Calculated properties

With HSE06, we obtain for orthorhombic ordered AlP₀.₇₅Sb₀.₂₅ (Amm2, no. 38) (-1.2% [100] uniaxial strain) a theoretical electronic band gap of 0.84 eV.
Calculations on rhombohedral WTi₅ (R32, no. 155) with MACE-MPA-0 (machine-learned potential) yield a formation energy of 0.07 eV per atom.
Calculations on 3R-molybdenum ditelluride (biaxial ε∥ = +1.5%, (0001) plane) with PBEsol on HSE06 bands + spin-orbit coupling (remark: doubtful) yield an electron mobility averaged over all directions at 300 K of 111.5 cm² V⁻¹ s⁻¹, a directionally averaged electron mobility in the plane of the applied strain at T = 300 K of 166.7 cm² V⁻¹ s⁻¹, a μe at 300 K (⊥ strained plane) of 1.076 cm² V⁻¹ s⁻¹ and a hole mobility perpendicular to the strained plane at 300 K of 28.83 cm² V⁻¹ s⁻¹.
Calculations on Hg3ZnSe2Te2 (R3m) with Stillinger-Weber (force field) yield a c44 of 16.87 GPa, a Poisson's ratio from the Hill-averaged bulk and shear moduli of 0.345, a polycrystalline longitudinal elastic wave velocity vl of 3.045 km/s, a S-wave velocity of the polycrystalline material of 1.480 km/s and an elastic-constant Debye temperature TD of 160.7 K.
Calculations on hexagonal AlB₂ (aluminum diboride) (P6/mmm, no. 191) with r2SCAN yield an intrinsic resistivity at 300 K of 3.9 uOhm cm.
Calculations on tetragonal AuAlS₂ (I4̄2d, no. 122) with HSE06 yield a theoretical electronic band gap of 1.93 eV.
Calculations on L12 PtPd3 (Pm-3m) (-1% biaxial strain in the (001) plane) with r2SCAN yield a ρ of 14.34 g/cm^3, an average nearest-neighbor distance of 2.739 Å, a shortest Pd nearest-neighbour distance of 2.739 Å, a maximum first-shell bond length around palladium of 2.773 Å and a strain along the (001) plane normal of 1.477 %.
Calculations on KSrP (R-3m) with HSE06 yield a theoretical electronic band gap of 1.20 eV.
With PBEsol, we obtain for Rb2SrSnPbSe4 (Cm) (remark: doubtful) an average high-frequency dielectric constant of 6.778 and a n_avg (long-wavelength limit, mean over directions) of 2.603.
With HSE06, we obtain for monoclinic Ag₂SiSe₃ (P2₁/c, no. 14) (-3.6% [010] uniaxial strain) a theoretical minimum direct energy gap of 1.923 eV, a strain energy of 3.513 meV atom⁻¹ and a uniaxial tensile stress (negative in compression) of -1.259 GPa.
Calculations on orthorhombic Hf₂CuGa (Amm2, no. 38) with r²SCAN+SOC (remark: doubtful: it includes the strain energy of another functional's geometry) yield a formation energy of -0.35 eV per atom.
With MACE-MPA-0 (machine-learned potential), we obtain for BaBi2Al2O7 (R32) (-0.75% biaxial strain in the (0001) plane) (remark: without LO-TO splitting) a maximum zone-center phonon frequency (no LO-TO splitting) of 865 cm^-1.
With PBEsol, we obtain for hexagonal SiO₂ (silicon dioxide) (P6₃22, no. 182) (shear strain of +3.38% between the [112̄0] and [11̄00] directions) (remark: without LO-TO splitting) a maximum zone-center phonon frequency (no LO-TO splitting) of 1228 cm^-1. Experimentally, unstrained SiO2 (P42/mnm) has a highest zone-centre phonon of 966.2 cm⁻¹ (Raman).
Calculations on tetragonal GaAl₂Sb₃ (I4̄m2, no. 119) with sX-LDA yield a theoretical minimum direct energy gap of 1.208 eV.
Calculations on tetragonal Sr₂Co₂GaGe (P4mm, no. 99) with PBEsol+DMFT yield a maximum dynamically screened moment of a d shell in the paramagnetic state of 0.156 μ_B, a largest unscreened (instantaneous) d-shell local moment of 1.398 μ_B and a m*/m_band of 1.203.
Calculations on ZrTa2Ga4 (I4/mmm) with SCAN+rVV10 yield a formation energy of -0.48 eV per atom.
Calculations on cubic GdNi₄In (F4̄3m, no. 216) with AM05+U yield a cell volume per atom of 14.1 Å^3/atom.
With r2SCAN, we obtain for rhombohedral BePb₃S₂Te₂ (R3m, no. 160) a CBM effective mass of 0.68 m0.
Calculations on tetragonal BAl₄As₅ (I4̄, no. 82) with DD-RSH-CAM yield a theoretical electronic band gap of 1.99 eV.
Calculations on orthorhombic CuGeO3 (Pmma) (+0.5% biaxial strain in the (001) plane) with HSE06+D3(BJ) (remark: not the ground state; without LO-TO splitting) yield a maximum zone-center phonon frequency (no LO-TO splitting) of 901 cm^-1. Experimentally, unstrained CuGeO3 (orthorhombic, non-dimerized, Pmma) has a highest zone-centre phonon of 890.9 cm⁻¹ (single crystal, inelastic neutron scattering).
Calculations on monoclinic SnPbHgO₂Cl₂ (Cm, no. 8) with PBEsol (remark: without LO-TO splitting) yield a maximum zone-center phonon frequency (no LO-TO splitting) of 529 cm^-1.
With PBEsol, we obtain for tetragonal HfPdAgSi₂ (I4̄m2, no. 119) an average DOS within approximately ±0.2 eV of the Fermi level of 0.292 states/eV per atom, a G_Hill of 43.65 GPa, an E_VRH of 120.3 GPa, a c11 of 185.0 GPa, a c12 of 160.7 GPa and a c13 of 133.2 GPa.
Calculations on tetragonal Ga₅N₄Sb (I4̄m2, no. 119) with MACE-MPA-0 (machine-learned potential) (remark: doubtful: it relaxed to a cell whose proportions differ from the given one's by over 8%) yield a K0 of 81 GPa.
With r2SCAN, we obtain for cubic CdO (cadmium(II) oxide) (Fm3̄m, no. 225) a cell volume per atom of 13.0 Å^3/atom. In experiments on it, the volume is 12.94 Å³/atom (diffraction).
Calculations on monoclinic Ir₅RhSi₄ (C2/m, no. 12) (biaxial ε∥ = +2.4%, (001) plane) with r2SCAN yield a frequency of the lowest Γ-point optical mode (negative values denote imaginary frequencies) of 70.49 cm^-1.
With r²SCAN+D3(BJ), we obtain for In2Ga2SeS2Te (Cm) a formation energy of -0.64 eV per atom.
Calculations on cubic NiPt₃Al₈ (Pm3̄m, no. 221) with r2SCAN yield a formation energy of -0.83 eV per atom.
With r2SCAN, we obtain for NaCaLuH6 (P-6) a hole conductivity effective mass (directional harmonic mean) of 1.565 m0.
With PET-OMat-S (machine-learned potential), we obtain for orthorhombic MgScZnGa (Pmmm, no. 47) a frequency of the lowest Γ-point optical mode (negative values denote imaginary frequencies) of 86.52 cm^-1.
With r²SCAN+SOC, we obtain for orthorhombic HfTiSi (Fmmm, no. 69) an average DOS within approximately ±0.2 eV of the Fermi level of 0.418 states/eV per atom.
Calculations on Zr2Fe2Al (Immm) with PBEsol yield a cell volume per atom of 15.7 Å^3/atom.
With r2SCAN, we obtain for VW (Cmmm) (on the lattice of TaW) an intrinsic resistivity at 300 K of 18.7 uOhm cm.